Calculated properties

Within optB88-vdW, MoZrTe4 (space group P-6m2, hexagonal) is found to have a volume of 29.7 Å³/atom.
As measured, FeCr2S4 (Fd-3m) has an ordered moment of 4.2 μB (for Fe, at 4.2 K, by neutron diffraction, on a powder). spinel iron chromium sulfide (space group Fd-3m, cubic) was studied in PBEsol, where its density of states within about 0.4 eV of the Fermi level equals 0.520 states/eV per atom, its spin polarisation near the Fermi level equals 77.91 % and its largest spin moment on one atom equals 2.663 μB.